Q: What does optPBE-vdW give for intermetallic CuAg in P-3m1, No. 164?
A: The bulk modulus is 101 GPa.

Task: estimate the ωB97X result for HgGa2S2Se2 in C2, No. 5 (+3% shear strain between [100] and [010]).
Answer: theoretical band gap 6.40 eV

Task: estimate the r²SCAN result for Ca2AuCu in P4/mmm.
Answer: formation energy -0.41 eV/atom

Task: estimate the PET-OMAD-S (machine-learned potential) result for TaNbRu6 in P4/mmm (remark: without LO-TO splitting).
Answer: highest zone-center phonon frequency 217 cm-1

Task: estimate the MACE-MPA-0 (machine-learned potential) result for ZrInSeS in R3m, No. 160.
Answer: lowest optical phonon at the zone centre (negative if imaginary) 14.30 cm⁻¹

Q: What does r²SCAN give for Ca2Mg2AsSe2Cl in Imm2, No. 44?
A: The volume is 23.6 Å³/atom.

Task: estimate the HSE result for Mg2SSe in I-42d.
Answer: theoretical band gap 3.96 eV

Q: What does HSE give for intermetallic MoCoRh5Al in Pmmm, No. 47?
A: The density of states within about 0.2 eV of the Fermi level is 0.367 states/eV per atom.

Q: What does GGA-PBEsol give for intermetallic Cu4ZnAl in C2/m, No. 12 (+0.75% biaxial strain in the (100) plane) (remark: without LO-TO splitting)?
A: The highest zone-center phonon frequency is 306 cm-1.

Task: estimate the GGA-PBEsol result for Rb2ICl in Amm2, No. 38.
Answer: mean electronic relative permittivity 2.673 and long-wavelength refractive index (mean over directions) 1.635

Task: estimate the GGA-PBEsol result for WHfZrO6 in P312 (remark: doubtful: the cells may be in different spin or electronic states, so their differences needn't come from the stated change).
Answer: lowest optical phonon at the zone centre (negative if imaginary) 52.70 cm⁻¹

Task: estimate the mBJ result for CsKRb2Li4Te4 in I4mm.
Answer: theoretical band gap 3.70 eV

Task: estimate the PBEsol+SOC result for Y4P3Sb in Cmmm, No. 65.
Answer: density of states within about 0.2 eV of the Fermi level 0.132 states/eV per atom

Q: What does MS0 give for copper germanide (Cu2Ge) in Fm-3m, No. 225?
A: The volume is 14.4 Å³/atom.

Q: What does r²SCAN give for CaHgC4N4S4 in I-4?
A: The formation energy is -0.18 eV/atom.

Q: What does HSE give for Cd5SSe2Te2 in R3m?
A: The theoretical smallest direct gap is 1.006 eV.

Task: estimate the rVV10 result for Ga4Te2SeS in R3m, No. 160.
Answer: volume 27.7 Å³/atom

Task: estimate the GGA-PBEsol result for sodium silver copper telluride (Na2AgCuTe2) in P-6m2, No. 187 (remark: without LO-TO splitting).
Answer: highest zone-center phonon frequency 186 cm-1

Task: estimate the r²SCAN result for TaW2Nb in C2/m.
Answer: density of states within about 0.2 eV of the Fermi level 0.754 states/eV per atom, mean Fermi velocity 6.142 10⁵ m/s, Drude plasma energy (mean over directions) 7.757 eV and resistivity times mean free path, ρλ (mean over directions) 6.545 10⁻¹⁶ Ω m²

Q: What does SCAN+rVV10 give for yttrium manganese gallium carbide (YMn2Ga2C) in P4/mmm, No. 123 (remark: doubtful: it includes the strain energy of another functional's geometry)?
A: The formation energy is -0.45 eV/atom.

Q: What does GGA-PBEsol give for intermetallic Hf3Co6Al2In in Immm, No. 71?
A: The net magnetic moment is 0.25 μB/atom.

Task: estimate the r²SCAN result for Ge5SSe2Te2 in R3m, No. 160 (remark: without LO-TO splitting).
Answer: highest zone-center phonon frequency 244 cm-1

Q: What does SCAN+rVV10 give for lead cadmium tin selenide (Pb2CdSnSe4) in R3m, No. 160 (+1.6% uniaxial strain along [0001])?
A: The volume is 27.0 Å³/atom.

Q: What does PET-OMat-S (machine-learned potential) give for iridium silicide (IrSi2) in I4/mcm, No. 140?
A: The bulk modulus is 198 GPa.

Q: What does revTPSS give for intermetallic V2MnFe in Fm-3m, No. 225?
A: The volume is 11.4 Å³/atom.

Task: estimate the AM05 result for stannite Cu2MnSnS4 in I-42m, No. 121 (+1.5% biaxial strain in the (110) plane).
Answer: net magnetic moment 0.62 μB/atom
When unstrained Cu2MnSnS4 (I-42m) is measured, the saturation moment per atom is 0.5875 μB (in a saturating field, 1.4 K, vibrating-sample magnetometry).

Q: What does BLYP give for intermetallic BaPtZn in P-6m2, No. 187?
A: The density of states within about 0.2 eV of the Fermi level is 0.363 states/eV per atom, the mean Fermi velocity is 5.740 10⁵ m/s, the shear modulus (Hill average) is 21.91 GPa, the Young's modulus (Hill average) is 57.81 GPa, the elastic constant C11 is 89.70 GPa and the elastic constant C12 is 50.45 GPa.

Q: What does PET-MAD-S 1.6 (machine-learned potential) give for HfCuAl2 in C2/m?
A: The volume is 15.6 Å³/atom.

Q: What does GGA-PBEsol give for titanium nickel germanide (TiNiGe) in Pnma, No. 62 (+1% uniaxial strain along [010])?
A: The volume is 13.5 Å³/atom.

Q: What does r2SCAN+rVV10 give for Sn2Si3Ge3 in Pm, No. 6 (-1% uniaxial strain along [001])?
A: The theoretical smallest direct gap is 0.248 eV.

Task: estimate the HSE result for TiCuB in Cmcm (-0.75% biaxial strain in the (001) plane).
Answer: theoretical band gap 0.00 eV

Q: What does MACE-MPA-0 (machine-learned potential) give for Pd3PtNi4Ge2Si2 in I4mm, No. 107?
A: The transverse speed of sound in a polycrystal is 2.021 km/s and the elastic Debye temperature is 286.4 K.